First-principles data

LiZn2AlO4 [No. 121] by RPA@r²SCAN -> formation enthalpy -2.4 eV per atom
Rb2MnCl4Br2 [No. 139], keeping the K2MnCl4Br2 lattice by GGA-PBEsol -> net magnetization 0.3 μ_B/atom
Ag2CuVTe4 [No. 111] by PET-OMAD-S (machine-learned potential) (remark: without LO-TO splitting) -> ω_max(Γ) 269 1/cm
CsYSe2 [No. 160] by PET-OMat-S (machine-learned potential) -> compression modulus 34 GPa
LiF2H [No. 194] by r²SCAN -> lattice parameter a 2.958 Å, c-axis length 8.739 Å, D_calc 2.303 g/cm3, average distance from each atom to its closest neighbor 1.352 Å; vs measured: LiF2H (R-3m): density = 2.22 g/cm³
VRuP [No. 216] by r²SCAN -> computed Eg (direct) 1.428 eV
β-Lu2Si2O7 by r²SCAN -> V/N 13 Å3/atom; vs measured: volume = 12.51 Å³/atom (293 K, diffraction)
Bi7SbO12 [No. 1] by LDA -> hole conductivity effective mass (directional harmonic mean) 1.048 mₑ
YScInN3 [I4mm], +0.8% biaxial strain in the (001) plane by GGA-PBEsol -> computed Eg (direct) 0.608 eV
LuTiNO2 [No. 24] by HLE17 -> CBM effective mass 0.99 mₑ
Ga4AlAs3N2 [No. 5] by HSE -> lowest Γ-point phonon frequency excluding acoustic modes (imaginary reported as negative) 109.4 1/cm
Al [P6/mmm] by HSE -> N(E) within ~0.2 eV of EF 0.406 states/eV per atom, average Fermi velocity 14.45 10⁵ m/s
Be5ZnO6 [No. 157] by HSE -> computed Eg 7.1 eV
Zr3Se2S [No. 155] by GFN1-xTB (tight binding) -> V/N 21 Å3/atom
Zn3CdSTe3 [No. 8] by HSE -> hole conductivity effective mass (directional harmonic mean) 0.276 mₑ, GH 22.94 GPa, Young's modulus E in the Hill approximation 59.73 GPa, Γ-point frequency of the computational cell's topmost phonon branch 277.4 1/cm, enthalpy of mixing ΔH_mix from the I-42m end members Zn4STe3 and Cd4STe3 5.753 meV atom⁻¹, polycrystalline Poisson's ratio ν (Hill average) 0.302
HfPb2 [No. 129], keeping the HfSb2 lattice by revTPSS -> computed Eg 0.0 eV
Al3B2As5 [No. 119] by r²SCAN (remark: without LO-TO splitting) -> ω_max(Γ) 614 1/cm
La2LuNi2 [No. 65] by r²SCAN+rVV10 -> V/N 24 Å3/atom
NiAuSn [No. 139] by PBEsol+DMFT -> long-time d-shell moment in the paramagnet (maximum over sites) 0.119 μB, maximum equal-time d-shell moment 0.968 μB, QP mass enhancement 1.367
YTlSSe [P-6m2], -3.6% uniaxial strain along [0001] by r²SCAN -> ΔE vs. the undeformed cell 7.595 meV atom⁻¹, uniaxial stress (tension positive) -2.401 GPa
TaSe4 [P4/mcc] by PET-OMAD-S (machine-learned potential) -> V/N 22 Å3/atom
trigonal BaSi2 by r²SCAN+D3(BJ) -> V/N 25 Å3/atom; vs measured: volume = 25.20 Å³/atom (diffraction)
Y2H2SeS3 [No. 6], -1.5% strain applied along the [010] axis by optB88-vdW -> V/N 22 Å3/atom
In2Al2P3As [R3m], +2% uniaxial strain along [0001] by r²SCAN -> V/N 24 Å3/atom